CaCu2SnGeTe4 in P1 by r2SCAN+rVV10 -> static dielectric constant 69.7
4H-aluminum nitride in P6$_{3}$mc by r2SCAN meta-GGA -> static dielectric constant 8.1 [experiment: AlN (4-layer polytype, P63mc): static permittivity 8.3 (crystalline ALD film on 4H-SiC, Al/N = 1.2 by XPS, MIS capacitor)]
MoCrO$_{6}$ in P2$_{1}$/c by r2SCAN meta-GGA -> static dielectric constant 11.4
Nb$_{5}$Ba$_{3}$O$_{14}$N in Pc by r2SCANh -> static dielectric constant 60.5
V$_{2}$TiO$_{7}$ in Pa$\bar{3}$ by r2SCAN+U+rVV10 -> static dielectric constant 34.7
Na2NiTiO4 in Pbcm by r2SCAN+U, with HSE06's ε∞ -> static dielectric constant 16.8
TiHf$_{2}$O$_{6}$ in Pbcn by r2SCAN meta-GGA -> static dielectric constant 33.1
MoO2 in P31m by HSE06 hybrid DFT -> static dielectric constant 13.2
FeSO4 in Pnma by r2SCAN+U, with HSE06's ε∞ -> static dielectric constant 7.7 [experiment: FeSO4 (phase not stated): static permittivity 14.2 (288 K)]
Al$_{7}$ScP$_{8}$ in P$\bar{4}$m2 by r2SCANh -> static dielectric constant 9.7
lambda-Ta2O5 in Pbam by r2SCANh -> static dielectric constant 54.1 [experiment: Ta2O5 (phase not stated): static permittivity 26 (approximate)]
BeAc$_{2}$O$_{4}$ in P2$_{1}$/c by r2SCAN meta-GGA -> static dielectric constant 35.5
ordered W$_{0.75}$Mo$_{0.25}$Se$_{2}$ in P$\bar{6}$m2 by r2SCAN+rVV10 -> static dielectric constant 12.2
Ti$_{3}$Cu$_{3}$Li$_{5}$GeO$_{12}$ in P$\bar{1}$ by r2SCANh -> static dielectric constant 20.3
V$_{7}$SbO$_{20}$ in P4/n by r2SCAN+rVV10 -> static dielectric constant 51.4
Zn8Si18O41(BO3)2 in P1 by r2SCAN meta-GGA -> static dielectric constant 4.7
sodium ditungstate (Na$_{2}$W$_{2}$O$_{7}$) in C2 by r2SCANh -> static dielectric constant 12.5 [experiment: Na2W2O7 (Cmce): static permittivity 8.1 (ceramic, microwave frequency)]
Ti$_{5}$Cr$_{4}$GeO$_{18}$ in P$\bar{1}$ by HSEsol -> static dielectric constant 25.1
VCu$_{3}$O$_{6}$ in Cmc2$_{1}$ by r2SCAN+U, with HSE06's ε∞ -> static dielectric constant 11.5
alumina (Al$_{2}$O$_{3}$) in Pnnm by r2SCAN meta-GGA -> static dielectric constant 7.0 [experiment: Al2O3 (corundum, R-3c): static permittivity 9.9]
Sr$_{4}$GeSiB$_{4}$O$_{14}$ in P1 by r2SCAN meta-GGA -> static dielectric constant 8.1
lead titanate (PbTiO$_{3}$) in R$\bar{3}$ by r2SCANh -> static dielectric constant 19.3 [experiment: PbTiO3 (P4mm): static permittivity 200 (ceramic, approximate)]
AgNbO3 in R3c by r2SCAN meta-GGA -> static dielectric constant 49.1 [experiment: AgNbO3 (Pbcm): static permittivity 120 (powder, dielectric measurement at 1 MHz)]
HfO$_{4}$Se in Pnma by r2SCAN+D4 -> static dielectric constant 11.4
La2Gd2Cu2TiO10 in P21/c by r2SCAN+U, with HSE06's ε∞ -> static dielectric constant 125.7
Ga$_{2}$Te in P4$_{2}$/ncm by r2SCANh -> static dielectric constant 13.5
Ti$_{2}$ScRbO$_{6}$ in R$\bar{3}$ by PBE0 -> static dielectric constant 19.5
In3Sn3ReSi2O9 in R3m by r2SCANh -> static dielectric constant 20.5
TiHf$_{5}$Ba$_{2}$Ra$_{4}$O$_{18}$ in C2/m by r2SCAN meta-GGA -> static dielectric constant 83.7
HfGa$_{2}$MgN$_{4}$ in R$\bar{3}$m by r2SCAN meta-GGA -> static dielectric constant 26.2
lutetium tungstate (Lu$_{2}$W$_{3}$O$_{12}$) in Pm by r2SCAN meta-GGA -> static dielectric constant 5.1
tungsten trioxide (WO$_{3}$) in P2$_{1}$/c by r2SCAN+U -> static dielectric constant 40.5 [experiment: WO3 (monoclinic, P21/c): static permittivity 1000 (298 K, approximate value)]